K2CuMoF6 [P21/c] / r²SCAN+U (remark: the magnetic order is undecided) / maximum local moment m_max: 1.74 μB / magnetization: 0.23 T / E(lowest non-FM order) − E(FM): 0.0 meV per magnetic atom
KNi2Se2 [#139] / r²SCAN+rVV10 / net spin moment: 0.46 μB per atom
BaCa2FeTe4Br [I4/mcm] / PBE / mean atomic volume: 31.5 Å³ per atom
Li3BiF6 [#2] / r2SCAN / mass density: 5.54 g/cm³ / formation energy ΔEcp relative to the most competing phases: 54 meV/atom / atomization energy per atom: 4.12 eV atom⁻¹
Ba2TiVO6 [#123] / r2SCAN / E_f: -3.17 eV atom⁻¹
Cs2NaYI6 [Fm-3m] / HSE06+D3 / net spin moment: 0.00 μB per atom
Sr2Co17 [R-3m] / PBE / maximum local moment m_max: 1.78 μB / magnetization: 1.26 T / Fermi-level spin polarization magnitude: 70 % / E(lowest non-FM order) − E(FM): 272 meV per magnetic atom
KCu3S3 [#187] / r2SCAN / net spin moment: 0.00 μB per atom
LiScS2 [#8] / r2SCAN / mass density: 2.70 g/cm³ / formation energy ΔEcp relative to the most competing phases: 17 meV/atom / atomization energy per atom: 4.88 eV atom⁻¹
ScCo2B2 [#139] / PBE / mean atomic volume: 10.2 Å³ per atom
TiF3 [#80] / r²SCAN+U / mean atomic volume: 22.0 Å³ per atom [observed: TiF3 (R-3c): volume 14.53 Å³/atom (diffraction)]
FeRhIr [Cmcm] / r2SCAN / net spin moment: 0.00 μB per atom